Computed values

PBE predicts that HP3-silicon(IV) sulfide (-0.8% (001) biaxial strain) (remark: without LO-TO splitting) has a top zone-centre optical mode of 527 cm-1. Experiment gives unstrained SiS2 (bulk chain structure of edge-sharing tetrahedra, Ibam) a highest zone-centre phonon of 630 cm⁻¹ (Raman).
vdW-DF-C09 predicts that niobium(IV) sulfide (space group P-3m1) (remark: without LO-TO splitting) has a top zone-centre optical mode of 402 cm-1. Experimentally, NbS2 (3-layer polytype, R3m) has a highest zone-centre phonon of 450 cm⁻¹ (Raman spectroscopy).
PBEsol gives ordered AlP0.25As0.5Sb0.25 (space group P3m1) (remark: without LO-TO splitting) a top zone-centre optical mode of 418 cm-1.
PBEsol predicts that MgZnPI (space group P3m1) (remark: without LO-TO splitting) has a top zone-centre optical mode of 392 cm-1.
SevenNet-l3i5 (machine-learned potential) predicts that KLiTe (space group P4/nmm) (+1% (001) biaxial strain) (remark: without LO-TO splitting) has a top zone-centre optical mode of 280 cm-1.
MACE-MPA-0 (machine-learned potential) gives 2H-gallium monoarsenide (+2% equibiaxial strain in (10-10), other strain components zero) (remark: without LO-TO splitting) a top zone-centre optical mode of 234 cm-1. In experiments on GaAs (P63mc), the highest zone-centre phonon is 267 cm⁻¹ (nanostructure, Raman scattering at room temperature).
GFN1-xTB (tight binding) gives GaB4N3P2 (space group R3m) (remark: without LO-TO splitting) a top zone-centre optical mode of 1033 cm-1.
MACE-MPA-0 (machine-learned potential) predicts that ordered AgAl0.25Ga0.75O2 (space group P-3m1) (remark: without LO-TO splitting) has a top zone-centre optical mode of 648 cm-1.
PBEsol predicts that a 2D sheet of ZrSSe (remark: without LO-TO splitting) has a top zone-centre optical mode of 320 cm-1.
LDA predicts that Ba2PbSnO6 (space group Fm-3m) (remark: without LO-TO splitting) has a top zone-centre optical mode of 729 cm-1.
r2SCAN gives CsCl-type potassium bromide (constrained to the TlBr lattice) (remark: without LO-TO splitting) a top zone-centre optical mode of 89 cm-1. In experiments on KBr (Fm-3m), the highest zone-centre phonon is 115 cm⁻¹ (film, far-infrared transmission).
PBE gives InGaNAs (space group R3m) (remark: without LO-TO splitting) a top zone-centre optical mode of 522 cm-1.
SevenNet-0 (machine-learned potential) gives MgMn2Se4 (space group Fd-3m) (remark: without LO-TO splitting) a top zone-centre optical mode of 246 cm-1.
LDA gives a 2D sheet of molybdenum(IV) selenide (remark: without LO-TO splitting) a top zone-centre optical mode of 361 cm-1.
MACE-MPA-0 (machine-learned potential) predicts that Zn2SeTe (space group P2) (remark: without LO-TO splitting) has a top zone-centre optical mode of 201 cm-1.
PET-OMat-S (machine-learned potential) predicts that ordered RuGe0.25Si0.75 (space group Pm) (remark: without LO-TO splitting) has a top zone-centre optical mode of 395 cm-1.
PBEsol gives sulvanite-type copper niobium sulfide (+2% axial strain along [001] at fixed cross-section) (remark: without LO-TO splitting) a top zone-centre optical mode of 431 cm-1. As measured, unstrained Cu3NbS4 (P-43m) has a highest zone-centre phonon of 440 cm⁻¹ (infrared reflectivity).
LDA gives tin difluoride (space group Fm-3m) (constrained to the PbF2 lattice) (remark: without LO-TO splitting) a top zone-centre optical mode of 216 cm-1.
PET-MAD-S 1.6 (machine-learned potential) predicts that Na6CTe (space group P-6m2) (remark: without LO-TO splitting) has a top zone-centre optical mode of 342 cm-1.
PBEsol predicts that ordered Sn0.125Ge0.125Si0.75 (space group P-42m) (remark: without LO-TO splitting) has a top zone-centre optical mode of 475 cm-1.
PET-OMat-S (machine-learned potential) gives PdRuSi2 (space group P2_1/m) (remark: without LO-TO splitting) a top zone-centre optical mode of 409 cm-1.
Stillinger-Weber (force field) predicts that a 2D sheet of tungsten(IV) sulfide (biaxial in-plane strain ε = -1.5%) (remark: without LO-TO splitting) has a top zone-centre optical mode of 486 cm-1.
PBE+D3 predicts that sylvite (muriate of potash) (remark: without LO-TO splitting) has a top zone-centre optical mode of 120 cm-1. Experimentally, KCl (Fm-3m) has a highest zone-centre phonon of 145.4 cm⁻¹.
LDA predicts that tin(IV) oxide (space group Fd-3m) (remark: without LO-TO splitting) has a top zone-centre optical mode of 971 cm-1. Experimentally, SnO2 (rutile, P42/mnm) has a highest zone-centre phonon of 782 cm⁻¹ (single crystal, B2g).
SevenNet-l3i5 (machine-learned potential) predicts that LaInGa2S6 (space group P4/mmm) (remark: doubtful: it relaxed to a cell whose proportions differ from the given one's by over 8%; without LO-TO splitting) has a top zone-centre optical mode of 343 cm-1.
MACE-MPA-0 (machine-learned potential) predicts that LiTaTeO6 (space group Imma) (remark: without LO-TO splitting) has a top zone-centre optical mode of 861 cm-1.
PBE gives ScYAl2O6 (space group R32) (remark: without LO-TO splitting) a top zone-centre optical mode of 741 cm-1.
Stillinger-Weber (force field) predicts that ordered Zn0.5Hg0.5S0.5Te0.5 (space group Pmm2) ([100], [001] shear strain component = +3%) (remark: without LO-TO splitting) has a top zone-centre optical mode of 419 cm-1.
PBE gives TaGaB4 (space group Pmmm) (remark: without LO-TO splitting) a top zone-centre optical mode of 817 cm-1.
PBE predicts that rock-salt lead monosulfide (+2.25% (001) biaxial strain) (remark: without LO-TO splitting) has a top zone-centre optical mode of 40 cm-1. In experiments on unstrained PbS (Fm-3m), the highest zone-centre phonon is 65.04 cm⁻¹ (300 K, zone-centre TO phonon).
PBE predicts that ordered Cd0.5Zn0.5Te (space group R3m) (constrained to the HgZnTe2 lattice) (remark: without LO-TO splitting) has a top zone-centre optical mode of 163 cm-1.
revPBE+D3(BJ) gives arsenious sulfide (space group C2/m) (constrained to the As2Se3 lattice) (remark: without LO-TO splitting) a top zone-centre optical mode of 342 cm-1.